Computed values

YTi3B8 [P6/mmm]
functional: r2SCAN
elastic constant C33: 406.2 GPa
elastic constant C44: 223.1 GPa
highest zone-centre vibration of the computed cell: 912.8 cm⁻¹
energy of mixing from YB2 and TiB2 in the P6/mmm structure: 91.50 meV/atom
Poisson's ratio (Hill average): 0.124
longitudinal speed of sound in a polycrystal: 10.67 km/s

SnCo3Ge2 [P6/mmm]
functional: PET-OMat-S (machine-learned potential)
shear modulus (Hill average): 81.14 GPa
Young's modulus (Hill average): 205.3 GPa
elastic constant C11: 270.3 GPa
elastic constant C12: 112.3 GPa
elastic constant C13: 59.54 GPa
elastic constant C33: 308.7 GPa

MgLa₂Zn₃Al₄ [#115]
functional: HSE06
formation energy: -0.43 eV/atom

BaCuAs₂ [#63], on the lattice of BaPdAs2
functional: MVS
density of states within about 0.2 eV of the Fermi level: 0.281 states/eV per atom

MgZr2N [R3m]
functional: r2SCAN
resistivity times mean free path, ρλ (in the basal plane): 14.62 10⁻¹⁶ Ω m²
resistivity times mean free path, ρλ (along c): 21.38 10⁻¹⁶ Ω m²

NaCdSb [#129]
functional: PBEsol
lowest optical phonon at the zone centre (negative if imaginary): 24.56 cm⁻¹

tetradymite-type Bi₂Te₂Se [#166]
functional: GW (G₀W₀@r2SCAN)
theoretical smallest direct gap: 0.668 eV
experiment: band gap 0.3 eV (n-type)

NbRh₂ [#227]
functional: PBEsol
Poisson's ratio (Hill average): 0.310
longitudinal speed of sound in a polycrystal: 6.162 km/s
transverse speed of sound in a polycrystal: 3.232 km/s
elastic Debye temperature: 434.6 K

In2AlGaS4 [Cm], +0.5% biaxial strain in the (010) plane
functional: r2SCAN
longest distance from S to its first shell of neighbours: 2.311 Å
strain normal to the (010) plane: -0.189 %

LuPd₂Ag [#123]
functional: PBEsol
elastic constant C13: 117.8 GPa
elastic constant C33: 197.8 GPa
elastic constant C44: 65.71 GPa
Poisson's ratio (Hill average): 0.332
longitudinal speed of sound in a polycrystal: 4.149 km/s
transverse speed of sound in a polycrystal: 2.080 km/s

Cs3Rb5Te4 [Pm]
functional: r2SCAN
hole mass (harmonic mean over directions): 1.606 m_e
highest zone-centre vibration of the computed cell: 95.25 cm⁻¹
energy of mixing from Cs2Te and Rb2Te in the Pnma structure: 12.50 meV/atom

SnS2 [Fd-3m]
functional: rVV10
remark: without LO-TO splitting
highest zone-center phonon frequency: 297 cm-1
experiment: SnS2 (P-3m1): highest zone-centre phonon 339 cm⁻¹ (single crystal, room-temperature far-infrared reflectivity)